DFT results

Ba2P7Cl [P21/m] by PBE => ΔH_f -0.86 eV per atom
SiTeS [P2_1/c, #14] by r2SCAN+D4 => volume 29.6 Å³ per atom
beta-silver cadmium iodide [I-42m, #121] by r2SCAN+rVV10 => ΔH_f -0.44 eV per atom
LaPt2Al2 [I4/mmm, #139] by PBEsol => volume 19.3 Å³ per atom
ZnBrCl [Cmc2_1, #36] by HSE06+D3 => volume 27.0 Å³ per atom
Ra2NiFeO6 [R-3m, #166] by r2SCAN => calculated E_g (direct) 1.39 eV
yttrium oxyhydroxide [Pca2_1, #29] by r2SCAN+rVV10 => volume 10.6 Å³ per atom
RbCaZr2F11 [Cm] by r2SCAN => ΔH_f -3.96 eV per atom
CaMnO2 [Fd-3m, #227] by r2SCAN+rVV10 => highest magnetic moment on any atom 4.23 μB, μ_0M 0.00 T, E(lowest non-FM order) − E(FM) -24 meV per magnetic atom
Ti4O5 [I4/m] by r2SCAN => density ρ 5.00 g/cc, formation energy ΔE_cp relative to the most competing phases 55 meV atom⁻¹, crystal binding energy relative to isolated atoms 6.61 eV per atom, total density of states (TDOS) at E_F 0.39 per eV per atom
Rb3YO3 [C2/m, #12] by r2SCAN+rVV10 => calculated band gap 2.52 eV
CsAuTe [R-3c, #167] by r2SCAN+rVV10 => density ρ 6.50 g/cc, formation energy ΔE_cp relative to the most competing phases 41 meV atom⁻¹, crystal binding energy relative to isolated atoms 3.12 eV per atom
C2H4N3S2Cl [P-1] by r2SCAN+D4 => ΔH_f -0.24 eV per atom
NiMn3O5 [Cmcm, #63] by r2SCAN+U => calculated E_g (direct) 0.56 eV
NaPbF3 [R3c], compare: mixture by LDA against the same mixture => E(compound) − E(competing-phase mixture) in DFT-LDA 26 meV atom⁻¹
KTcF6 [R-3, #148] by r2SCAN => calculated band gap 0.40 eV
B11 TiCu by PBE => volume 14.4 Å³ per atom; vs expt.: volume 14.22 Å³/atom (diffraction)
CsCdSb [P6_3/mmc, #194] by r2SCAN+rVV10 => volume 39.7 Å³ per atom
RhBiAs [P2_1/c, #14] by r2SCAN => volume 21.0 Å³ per atom
LiScTiO4 [Pmc2_1, #26] by r2SCAN => ΔH_f -3.29 eV per atom
ramsdellite titanium dioxide by PBE => volume 11.7 Å³ per atom; vs expt.: volume 11.43 Å³/atom (diffraction)
BaAg4TeSe2 [Cmcm], temperature: 300, doping: 20 by scattering in proportion to the density of states in r2SCAN with spin-orbit coupling => Seebeck coefficient α with DOS-proportional scattering at an n-type carrier density of 10²⁰ cm⁻³ and 300 K 8 μV/K, Seebeck coefficient α at 300 K for 10²⁰ cm⁻³ hole doping with relaxation time τ ∝ 1/DOS 17 μV/K
CePt5Sb [R-3, #148] by PBE => highest magnetic moment on any atom 0.44 μB, μ_0M 0.00 T, magnitude of the spin polarization at the Fermi level 0.0 %, E(lowest non-FM order) − E(FM) -3 meV per magnetic atom
manganese antimonide [F-43m, #216] by r2SCAN => volume 29.8 Å³ per atom; vs expt.: MnSb (P63/mmc): volume 21.57 Å³/atom (diffraction)